Comparing methods with experiment: volume

MnSb2F12 (P-1). Calculations give 13.84 Å³/atom with rev-vdW-DF2, 13.94 Å³/atom with rVV10, 12.67 Å³/atom with LDA, 13.3 Å³/atom with r²SCAN+U+rVV10, 13.26 Å³/atom with r²SCAN+rVV10 and 16.95 Å³/atom with PBE. In the lab it is 14.37 Å³/atom (diffraction).

LiBaB3S6 (Cc). Calculations give 22.52 Å³/atom with r2SCAN, 23.19 Å³/atom with PBE, 23.4 Å³/atom with PET-OMat-S (machine-learned potential), 21.79 Å³/atom with PET-OMAD-S (machine-learned potential), 22 Å³/atom with PBE+D3 and 21.72 Å³/atom with r²SCAN+rVV10. In the lab it is 22.00 Å³/atom (diffraction).

In2S3 (R-3c). Calculations give 21.6 Å³/atom with a learned potential, on a structure that the potential relaxed and DFT didn't, by a learned potential, on a structure that it relaxed and DFT didn't. Measurements give 21.83 Å³/atom (diffraction).

Na2Sb4O7 (C2/c). Calculations give 18.34 Å³/atom with r2SCAN and 18.18 Å³/atom with r²SCANh. In the lab it is 17.61 Å³/atom (diffraction).

C10H22Cl2CuN2O8S2 (P-1). Calculations give 9.1 Å³/atom with r²SCAN+rVV10. Measurements give 9.43 Å³/atom (100 K, diffraction).

Tb5Br8 (C2/m). Calculations give 30.33 Å³/atom with r²SCAN+rVV10. In the lab it is 30.01 Å³/atom (diffraction).

Sr2CuO2Br2 (I4/mmm). Calculations give 20.32 Å³/atom with r2SCAN, 19.46 Å³/atom with PBE+D3(BJ), 21.87 Å³/atom with PBE, 19.46 Å³/atom with PBEsol, 18.21 Å³/atom with LDA, 21.31 Å³/atom with PBE0, 19.24 Å³/atom with revPBE+D3 and 19.46 Å³/atom with r²SCAN+D3(BJ). In the lab it is 19.50 Å³/atom (diffraction).

LaAu3F12 (R-3c). Calculations give 16.62 Å³/atom with r2SCAN. In the lab it is 16.44 Å³/atom (diffraction).

C14H10N2NiO4S4 (P-1). Calculations give 10.94 Å³/atom with r²SCAN+rVV10. In the lab it is 11.36 Å³/atom (150 K, diffraction).

TmCuSi (P63/mmc). Calculations give 17.73 Å³/atom with r2SCAN and 17.99 Å³/atom with PBE. In the lab it is 17.69 Å³/atom (diffraction).

SrV3O7 (Pmmn). Calculations give 13.57 Å³/atom with r²SCAN+U, 13.95 Å³/atom with HSE06, 13.49 Å³/atom with r²SCANh, 13.53 Å³/atom with r2SCAN and 14.65 Å³/atom with PBE+U. In the lab it is 13.38 Å³/atom (100 K, diffraction) and 13.38 Å³/atom (150 K, diffraction).

C4H18Cl2CuN10O2 (P-1). Calculations give 9.04 Å³/atom with r²SCAN+rVV10. In the lab it is 9.74 Å³/atom (diffraction).